Calculated properties

formula, space group, system, functional, remark, "calculated direct gap Eg,dir [eV]", expt.
tetragonal BaTiO₃, P4mm, -, HSE, -, 3.679, "smallest direct gap 3.05 eV (298 K, optical absorption)"
TiF4, I4/mmm, -, PBE0, -, 5.814, -
rutile TiO₂, -, -, WC, -, 1.849, smallest direct gap 3.2 eV (rutile)
MgZnO₂, P3m1, -2% uniaxial strain parallel to [0001], HSE06@PBE, -, 3.627, "MgZnO2 (alloy, P63mc): band gap 4.5 eV (film)"
Na₂ZnO₂, P2₁/c, -, HSE, -, 2.938, -
orthorhombic FeS₂, -, biaxially strained by +2% in the (001) plane, GW (G0W0@PBEsol), "doubtful: the step to a band edge, which was taken from another method's bands, may not hold here", 1.247, -
BaSrMg₄Bi₄, P-3m1, "+2.4% uniaxial deformation along [1-100], cell otherwise fixed", HSE06@PBE, -, 0.859, -
GaAl₂Sb₃, P3m1, -, GW (G0W0@PBE), -, 1.008, -
GaAlAs₂, Cm, "+2% biaxial strain parallel to (001), zero out-of-plane strain", GGA-PBEsol, -, 0.585, -
WMo₃O₈, P-6m2, -, HSE06@PBE, -, 2.074, -
cubic perovskite LaAlO₃, -, at a pressure of 9 GPa, HSE, -, 5.112, "LaAlO3 (R-3c) at ambient pressure: band gap 5.6 eV (single crystal, optical measurement)"
K2Hf2O5, Pnna, -1.5% biaxial strain in the (001) plane, WC, -, 4.428, -
BaPbSn₂O₆, P4/mmm, -, GW (G0W0@PBE), -, 3.312, -
SnWO₅, Pmm2, -, HSE06@PBE, -, 2.555, -
cubic perovskite CaZrO₃, -, at a pressure of 1.5 GPa, HSEsol, -, 5.283, -
Ga2InAl2N5, R3m, -1% biaxial strain in the (0001) plane, r²SCAN, -, 3.217, -
GeZrO₄, Cmmm, -1% uniaxial strain parallel to [010], GGA-PBEsol, -, 1.343, -
LaYAl₂O₆, R32, "+2% uniaxial deformation along [0001], cell otherwise fixed", GGA-PBE, -, 4.668, -
2H-WSe₂, -, biaxially strained by -1.5% in the (0001) plane, GW (G0W0@PBE), -, 2.155, "unstrained WSe2 (P63/mmc): smallest direct gap 1.69 eV (0 K, reflectance of the A exciton)"
wurtzite ZnSe, -, -, PBE0@PBE, -, 3.210, band gap 2.8 eV (wurtzite)
Mg₄TeO₇, F-43m, -, LAK, -, 1.601, -
SnO, -, two-dimensional structure, HSE, -, 3.604, -
HfSiO₄, I-4m2, -, GLLB-SC, -, 6.989, -
La₅YO₉, P3m1, shear strain of +6.75% between the [0001] and [1-100] directions, GGA-PBE, -, 3.813, -
clinocervantite (SbO₂), -, +3% uniaxial strain parallel to [100], AM05, -, 2.221, "unstrained SbO2 (Pna21): band gap 3.26 eV (powder, UV-vis absorption at room temperature)"
AlBNP, P-6m2, -, r2SCAN+rVV10, -, 0.732, -
ferroelectric LiNbO₃, R3c, -, PBE0@PBE, -, 6.178, smallest direct gap 4.12 eV (optical absorption)
InGaAs₂, P3m1, -, HSE, -, 0.193, "Ga0.5In0.5As (alloy, F-43m): band gap 0.81 eV"
CdAs₂O₆, P-31m, biaxially strained by +1.5% in the (0001) plane, GGA-PBE, -, 2.178, -
MgTe₃, P-42₁m, -, HSE06@PBE, -, 1.152, -
RbLaS₂, R-3m, -1.6% uniaxial strain parallel to [0001], r²SCAN, -, 3.128, -
cubic SrTiO₃, Pm-3m, at a pressure of 7.5 GPa, GW (G0W0@PBE), -, 3.767, "SrTiO3 (cubic perovskite, Pm-3m) at ambient pressure: smallest direct gap 3.77 eV (single crystal, 300 K, spectroscopic ellipsometry)"